HfTiC2 [R-3m]
functional: r2SCAN
volume: 11 Å³/atom

Mg₃VO₄ [Cmmm, no. 65]
functional: r²SCAN+U
volume: 10 Å³/atom

sodium erbium fluoride (NaErF₄) [P3, no. 143]
functional: r2SCAN
volume: 12 Å³/atom

CsRb₂Ag₂GaSeS₃ [P2₁/c, no. 14]
functional: r²SCAN+rVV10
volume: 31 Å³/atom

Hf₃SiC₄ [R3m, no. 160]
functional: r2SCAN
volume: 12 Å³/atom

Sc₂BiTe [P6̄m2, no. 187]
functional: r²SCAN+rVV10
volume: 26 Å³/atom

Li₅Mg₂Bi₂Sb [R3m, no. 160]
functional: HSE06+D3
volume: 19 Å³/atom

vanadium monoxide (VO) [P6̄m2, no. 187]
functional: r²SCAN+U
volume: 10 Å³/atom
experimental value: VO (Fm-3m): volume 8.57 Å³/atom (diffraction)

niobium digermanide (NbGe₂) [I4/mmm, no. 139]
functional: r2SCAN
volume: 16 Å³/atom

ZnBe₁₅O₁₆ [P4̄m2, no. 115]
functional: r2SCAN
volume: 7 Å³/atom

lead telluride (PbTe) [P6₃/mmc, no. 194]
functional: r2SCAN
volume: 35 Å³/atom
experimental value: PbTe (Fm-3m): volume 29.18 Å³/atom (diffraction)

SiTeO4 [P21/m]
functional: r²SCAN+D4
volume: 14 Å³/atom